{"compound": "ZnTe", "space_group": "I-4m2, tetragonal", "system": "Zn_Te^× center, -1% biaxial strain in the (001) plane, 32-atom supercell", "method": "GGA-PBE", "calculated widest DOS gap near the Fermi level EF [eV]": 0.723, "calculated energy gap between occupied and unoccupied states [eV]": 0.723, "expt.": "undoped ZnTe (F-43m): band gap 2.3 eV (bulk)"}
{"compound": "ScBiFe2O6", "space_group": "R3", "system": "neutral Bi-on-Sc antisite, 40-atom cell", "method": "GGA-PBE", "remark": "doubtful", "calculated widest DOS gap near the Fermi level EF [eV]": 0.876, "calculated energy gap between occupied and unoccupied states [eV]": 0.876}
{"compound": "SnSiO4", "space_group": "I-4, tetragonal", "system": "Ag_Si center, on 1 of 5 sublattice sites", "method": "GGA-PBEsol", "calculated widest DOS gap near the Fermi level EF [eV]": 1.844, "calculated energy gap between occupied and unoccupied states [eV]": 0.000}
{"compound": "GaInSSe", "space_group": "R3m, rhombohedral", "system": "I_S center (next to 3 In), on 1 of 8 sublattice sites", "method": "PBE0", "remark": "doubtful", "calculated widest DOS gap near the Fermi level EF [eV]": 1.089, "total spin moment per cell [μB]": 0.250, "largest atomic spin magnetic moment [μB]": 0.016}
{"compound": "SnSi7C8", "space_group": "Pm, monoclinic", "method": "GGA-PBE", "calculated widest DOS gap near the Fermi level EF [eV]": 1.534, "calculated energy gap between occupied and unoccupied states [eV]": 1.534}
{"compound": "Mg5ZnO6", "space_group": "P2/m", "system": "neutral O vacancy (site 3 of 4), 24-atom cell", "method": "LDA", "calculated widest DOS gap near the Fermi level EF [eV]": 2.209, "calculated energy gap between occupied and unoccupied states [eV]": 2.209}
{"compound": "GeSi2N4", "space_group": "I-42d, tetragonal", "method": "HSE", "calculated widest DOS gap near the Fermi level EF [eV]": 4.662, "calculated energy gap between occupied and unoccupied states [eV]": 4.662}
{"compound": "AlScO3 perovskite", "space_group": "Pnma, orthorhombic", "system": "As_O center (site 1 of 2), x_As = 4.17%", "method": "r²SCAN", "calculated widest DOS gap near the Fermi level EF [eV]": 2.259, "calculated energy gap between occupied and unoccupied states [eV]": 0.913}
{"compound": "Bi3SbTe6", "system": "2D slab", "method": "GGA-PBE", "calculated widest DOS gap near the Fermi level EF [eV]": 0.892, "calculated energy gap between occupied and unoccupied states [eV]": 0.892}
{"compound": "MgO", "space_group": "Fm-3m, cubic", "method": "LDA", "calculated widest DOS gap near the Fermi level EF [eV]": 5.036, "calculated energy gap between occupied and unoccupied states [eV]": 5.036, "expt.": "band gap 7.77 eV (reflectance)"}
{"compound": "Ga3P2As", "space_group": "I-4m2, tetragonal", "system": "V_Ga^× center (next to 4 P), 30-atom host supercell", "method": "rSCAN", "calculated widest DOS gap near the Fermi level EF [eV]": 1.508, "calculated energy gap between occupied and unoccupied states [eV]": 0.000}
{"compound": "spinel Ge3N4", "system": "V_N^× center, 28-atom host supercell", "method": "LDA", "calculated widest DOS gap near the Fermi level EF [eV]": 0.770, "calculated energy gap between occupied and unoccupied states [eV]": 0.000}